formula, space group, functional, remark, average volume per atom [Å3/atom], measured
IrLu4La2Te2, Amm2, DFT-PBEsol, -, 26, -
Al4Ru5Cr, P4/mmm, PET-OMat-S (machine-learned potential), -, 13, -
Ru3MnV2, P4/mmm, PET-OMat-S (machine-learned potential), not the ground state, 14, -
chalcopyrite GaLiSe2, -, DFT-HSE06, -, 23, GaLiSe2 (Pna21): volume = 22.98 Å³/atom (diffraction)
Ti2NbTe6, C2/m, r2SCAN+D3(BJ), -, 28, -
CoNdSb2, P4/nmm, DFT-PBEsol, -, 22, -
Cu2AgAlNi12, P-1, DFT-r2SCAN, -, 11, -
MgHgZnTe3, Imm2, PET-OMat-S (machine-learned potential), -, 34, -
Cu4AgPt3, Pmm2, DFT-PBEsol, -, 14, -
TlCsTe, P3m1, PET-MAD-S 1.6 (machine-learned potential), -, 46, -
K2PbW2O8, R-3m, DFT-PBEsol, -, 17, -
Hf2Ni2Zn3, C2/m, DFT-r2SCAN, -, 15, -
ordered InP0.5As0.5, Pmc2_1, DFT-PBEsol, -, 27, -
Ga3AlIn2P4As2, C2, PET-OMAD-S (machine-learned potential), -, 23, -
Sr4SbAsBr2, I-4m2, DFT-r2SCAN, -, 35, -
CaRh2GaGe, I4mm, DFT-r2SCAN, -, 18, -